Calculations on F6In2MgZn in Fm-3m, No. 225 with GGA-PBEsol yield a mean atomic volume of 13.6 Å3/atom. With OFR2, we obtain for Pt2ReTi3 in P4/mmm, No. 123 a mean atomic volume of 15.2 Å3/atom. Calculations on Sc2SbBi in P63/mmc (+1.5% biaxial strain in the (0001) plane) with SevenNet-l3i5 (machine-learned potential) yield a mean atomic volume of 26.8 Å3/atom. With r²SCAN, we obtain for VBiO5 in C2/c a mean atomic volume of 15.7 Å3/atom. Calculations on Ag2In4Y in P4/mmm, No. 123 with PET-MAD-S 1.6 (machine-learned potential) yield a mean atomic volume of 23.4 Å3/atom. With HSE, we obtain for AuInSe2 in R-3m, No. 166 a mean atomic volume of 27.7 Å3/atom. Calculations on Zr2Fe in Cmcm with MACE-MPA-0 (machine-learned potential) yield a mean atomic volume of 18.3 Å3/atom. In the lab, Zr2Fe (I4/mcm) shows a volume of 19.01 Å³/atom (diffraction). With r²SCAN, we obtain for GeSi2 in I41/amd, No. 141 (at p = 1 GPa) a mean atomic volume of 20.7 Å3/atom. With r²SCAN, we obtain for Al4PAs3 in R3m a mean atomic volume of 22.2 Å3/atom. With CHGNet 0.3.0 (machine-learned potential), we obtain for CsFH2Sr in P4/mmm, No. 123 ((001)-plane biaxial strain: +3%) a mean atomic volume of 24.5 Å3/atom. With GGA-PBEsol, we obtain for CoLaY in Immm, No. 71 a mean atomic volume of 24.6 Å3/atom. With PBEsol+D3(BJ), we obtain for Cd4STe3 in R3m, No. 160 a mean atomic volume of 30.6 Å3/atom. With r²SCAN, we obtain for CsNaCdTe2 in I-4m2 a mean atomic volume of 36.8 Å3/atom. Calculations on Al2CO (aluminum monoxycarbide) in P-4m2, No. 115 with GGA-PBEsol yield a mean atomic volume of 11.1 Å3/atom. Calculations on Hg2S4Si in I-4, No. 82 with MACE-MPA-0 (machine-learned potential) yield a mean atomic volume of 24.2 Å3/atom. With r²SCAN, we obtain for Mg2TiO4 (magnesium orthotitanate) in P-3m1, No. 164 a mean atomic volume of 11.3 Å3/atom. With BEEF-vdW, we obtain for C4HfSnTi2 in P3m1, No. 156 a mean atomic volume of 14.6 Å3/atom. With MACE-MPA-0 (machine-learned potential), we obtain for CdMgSe2 in P-4m2, No. 115 ((001)-plane biaxial strain: -1.2%) a mean atomic volume of 28.4 Å3/atom. With MS-PBEl, we obtain for Al2Hg2Sr in I4/mmm, No. 139 a mean atomic volume of 23.6 Å3/atom. With PET-OMat-S (machine-learned potential), we obtain for TiSn2 in I4/mcm a mean atomic volume of 22.8 Å3/atom. Calculations on AgAu3Cs4 in Pmm2, No. 25 with rev-vdW-DF2 yield a mean atomic volume of 41.1 Å3/atom. Calculations on Ba2Mg in I4/mmm, No. 139 with vdW-DF2 yield a mean atomic volume of 50.9 Å3/atom. With GGA-PBEsol, we obtain for Be3HgS3Se in R3m, No. 160 a mean atomic volume of 17.2 Å3/atom. Calculations on Ga2S2Se2Sr in Cccm, No. 66 with SG4 yield a mean atomic volume of 24.5 Å3/atom. With rev-vdW-DF2, we obtain for Ag2GeHgTe4 in I-42m, No. 121 ((100)-plane biaxial strain: +1%) a mean atomic volume of 33.9 Å3/atom. With OFR2, we obtain for PbTa5 in Cmmm, No. 65 a mean atomic volume of 18.5 Å3/atom. Calculations on BaCaS4 in P2/c, No. 13 with r2SCAN+rVV10 yield a mean atomic volume of 26.1 Å3/atom. With WC, we obtain for Mg2Si2Y in P4/mmm, No. 123 ((001)-plane biaxial strain: -1.6%) a mean atomic volume of 19.3 Å3/atom. Calculations on NbRh in Pm-3m with optPBE-vdW yield a mean atomic volume of 16.4 Å3/atom. In experiments on NbRh (P4/mmm), the volume is 15.38 Å³/atom (diffraction). With GGA-PBEsol, we obtain for CrCu5 in Cmmm, No. 65 (remark: doubtful: it relaxed to a cell whose proportions differ from the given one's by over 8%) a mean atomic volume of 11.8 Å3/atom. With TPSS, we obtain for AlBN2 in P3m1, No. 156 (at p = 5 GPa) a mean atomic volume of 8.1 Å3/atom. Calculations on Ga3LaPd in I4mm, No. 107 with optB88-vdW yield a mean atomic volume of 20.6 Å3/atom.